First-principles data

- ordered Hf₀.₆Zr₀.₄O₂ (I4/mmm): DFT (PBEsol) average volume per atom 10.7 Å³ per atom
- ordered K₀.₅Na₀.₅ZnF₃ (Fm3̄m): revPBE+D3(BJ) (remark: doubtful) hole effective mass mh* harmonically averaged over directions 1.142 m_e
- W3MoS2Se6 (P3m1), -1.2% uniaxial strain along [11-20]: GFN1-xTB (tight binding) (remark: doubtful) effective mass of electrons 0.78 m_e
- InAs (P4/mmm): PBE+D3 computed Eg 0.00 eV [experimental value: InAs (cubic, F-43m): band gap = 0.35 eV (293 K)]
- MnAu₂ (I4/mmm), P = 10 GPa: DFT (PBE) (remark: without LO-TO splitting) maximum zone-center phonon frequency (no LO-TO splitting) 203 cm⁻¹
- rock-salt indium phosphide (Fm3̄m): PW91 average volume per atom 21.3 Å³ per atom [experimental value: InP (F-43m): volume = 25.41 Å³/atom (diffraction)]
- Hf4Fe2B (Fd-3m): DFT (PBE) ΔHf -0.20 eV atom⁻¹
- As₂AlB₃N₆ (P3m1), P = 8 GPa: PBE+D3(BJ) DOS near EF (about ±0.4 eV) 0.178 states/eV per atom